YSi2NbO8 in I-4m2, No. 119 by TASK → theoretical smallest direct gap 3.572 eV
SnZrN2 in Ima2, No. 46 by PBEsol → theoretical smallest direct gap 1.427 eV
Sc2TaNbO8 in I-4, No. 82, -2% biaxial strain in the (001) plane by PBE0 → theoretical smallest direct gap 6.270 eV
Cs2Sn2Cl3Br3 in P-4m2, No. 115, +1.2% uniaxial strain along [100] by PBE → theoretical smallest direct gap 0.812 eV [experiment: unstrained CsSnCl1.5Br1.5 (alloy, Pm-3m): band gap = 2.26 eV (diffuse reflectance)]
SrPbSnTiO6 in I-4, No. 82, -1.5% biaxial strain in the (100) plane by HSE06 → theoretical smallest direct gap 4.560 eV
orthorhombic Ca2Si in Pnma, -2% uniaxial strain along [010] by HSE06@PBE → theoretical smallest direct gap 0.825 eV [experiment: unstrained Ca2Si (Pnma): band gap = 0.9 eV (298 K, from conductivity slope or optical absorption edge, not stated which)]
WMoO6 in Fm-3m, No. 225, -2.4% biaxial strain in the (001) plane by HSE06@PBE → theoretical smallest direct gap 1.500 eV
NaAgN2O4 in Cm, No. 8 by HSE06@PBE → theoretical smallest direct gap 3.625 eV
ScInO3 in Cm, No. 8 by mBJ → theoretical smallest direct gap 4.065 eV
SiGe in Pmna, No. 53 by HSE06 → theoretical smallest direct gap 1.210 eV
In3Al2N5 in R3m, No. 160 by r2SCAN → theoretical smallest direct gap 0.819 eV [experiment: Al0.40In0.60N (alloy, P63mc): optical gap = 2.3 eV (film, 298 K, apparent gap, high residual carrier concentration, optical transmittance)]
CsSrBr3 (cesium strontium bromide) in Cm, No. 8 by HSE06@PBE → theoretical smallest direct gap 5.623 eV
beta-quartz germanium oxide in P6_222, No. 180 by r2SCAN → theoretical smallest direct gap 3.998 eV [experiment: GeO2 (rutile, P42/mnm): band gap = 4.6 eV (single crystal, spectroscopic ellipsometry)]
Cs2Tl2I3Cl3 in R3m, -1% biaxial strain in the (0001) plane by HSE06@PBE → theoretical smallest direct gap 1.569 eV
Ge4S2TeSe in Pm, No. 6 by HSE06 → theoretical smallest direct gap 1.291 eV
InGaPAs in R3m, No. 160, -1.5% biaxial strain in the (0001) plane by PBE → theoretical smallest direct gap 0.213 eV